Crystal  Symmetry  Case  Method  Result  measured
Ba2CuO2F  R-3m  -1% biaxial strain in the (0001) plane  HSE06 hybrid DFT  theoretical lowest direct band-gap energy E_dir 3.940 eV  -
CdN6  C2  -  HSE06 hybrid DFT  theoretical lowest direct band-gap energy E_dir 3.621 eV  -
Al2NP  Pmn21  +2% biaxial strain in the (001) plane, other dimensions held  HSE06 hybrid DFT  theoretical lowest direct band-gap energy E_dir 1.006 eV  -
CsNaZnO2  C2/c  -  DD-r2SCANH  theoretical lowest direct band-gap energy E_dir 5.157 eV  -
CaBi2TiO6  R3  at 6 GPa  HSE06 hybrid DFT  theoretical lowest direct band-gap energy E_dir 4.037 eV  -
AlB2P2As  I-4m2  +1.5% biaxial strain in the (100) plane  revM11  theoretical lowest direct band-gap energy E_dir 6.192 eV  -
Rb2Cu2HfS4  C222  +3% uniaxial strain along [001], other dimensions held  HSEsol  theoretical lowest direct band-gap energy E_dir 3.493 eV; total energy per atom referenced to zero strain 4.903 meV atom⁻¹; longitudinal stress in uniaxial tension (+) or compression (−) 2.138 GPa  -
Bi2ScAlO6  R-3  -  HSE06 hybrid DFT  theoretical lowest direct band-gap energy E_dir 3.835 eV  -
Ag2HgSiS4  Pmn21  -  DFT-LDA  theoretical lowest direct band-gap energy E_dir 0.443 eV  -
Be2Si2BiSb3  C2  -  HSE06 hybrid DFT  theoretical lowest direct band-gap energy E_dir 1.271 eV  -
Li3LaAs2  P-3m1  on the lattice of Li3LaSb2  HSE06 hybrid DFT  theoretical lowest direct band-gap energy E_dir 1.620 eV  -
NaAl2S3I  Cm  -2.25% biaxial strain in the (001) plane  r2SCAN+rVV10  theoretical lowest direct band-gap energy E_dir 2.953 eV  -
InGa3Al2P6  P3m1  -  HSE06 hybrid DFT  theoretical lowest direct band-gap energy E_dir 1.843 eV  -
NaCdTeI  R3m  -  PBEsol0  theoretical lowest direct band-gap energy E_dir 2.757 eV  -
Ba3TiSe5  I4/mcm  on the lattice of Ba3SiSe5  HSE06 hybrid DFT  theoretical lowest direct band-gap energy E_dir 1.779 eV  -
Rb2SeBr4  I4/mmm  -  evGW0@r2SCAN  theoretical lowest direct band-gap energy E_dir 4.538 eV  -
SrGa4S7  C2/c  -  r2SCAN+D4  theoretical lowest direct band-gap energy E_dir 2.295 eV  -
ScSb3Se6  R3m  -  HSE06+D3(BJ)  theoretical lowest direct band-gap energy E_dir 0.732 eV  -
Al2GeTe  I-42d  -  HSE06 hybrid DFT  theoretical lowest direct band-gap energy E_dir 1.629 eV; harmonic average of the effective mass of holes over crystal directions 0.228 m₀  -
α-quartz SiO2  P3221  at 4 GPa  rVV10  theoretical lowest direct band-gap energy E_dir 6.176 eV  SiO2 (P42/mnm) at ambient pressure: optical gap = 8.75 eV (single crystal, 290 K, optical absorption threshold)
RbLuIn2I6  R3  -  HSE06 hybrid DFT  theoretical lowest direct band-gap energy E_dir 3.553 eV; VRH shear modulus G 2.34 GPa; Young's modulus (Voigt–Reuss–Hill average) 6.50 GPa; C11 13.96 GPa; C12 11.01 GPa; C13 7.59 GPa  -
SnGe2O6  P-31m  -  r2SCANh  theoretical lowest direct band-gap energy E_dir 3.324 eV  -
ordered Al0.25In0.375Ga0.375N  P3m1  -  DSH  theoretical lowest direct band-gap energy E_dir 1.672 eV  -
Rb2LiAlF6  Fm-3m  -  HSE06 hybrid DFT  theoretical lowest direct band-gap energy E_dir 9.760 eV  -
ordered Rb0.5K0.5BrF  Cmcm  -  HISS  theoretical lowest direct band-gap energy E_dir 4.206 eV  -
ordered Mg0.5Cd0.25Zn0.25Te  P-4m2  -  PBE0  theoretical lowest direct band-gap energy E_dir 3.042 eV  -
ZnBiAsSe  R3m  -  DD-PBE0  theoretical lowest direct band-gap energy E_dir 0.690 eV  -
NaAg4Cl5  I4/mmm  +1.5% uniaxial strain along [001]  r2SCAN meta-GGA  theoretical lowest direct band-gap energy E_dir 2.972 eV  -
zinc metasilicate  Amm2  on the lattice of ZnGeO3  HSE06 hybrid DFT  theoretical lowest direct band-gap energy E_dir 4.518 eV  -
SnPbSi2O8  Cmmm  -  DFT (PBEsol)  theoretical lowest direct band-gap energy E_dir 0.933 eV  -
CaZn4S4Se  R3m  -  HSE06 hybrid DFT  theoretical lowest direct band-gap energy E_dir 2.575 eV  -
Ba2ZnSeO6  Fm-3m  -  B1WC  theoretical lowest direct band-gap energy E_dir 1.228 eV  -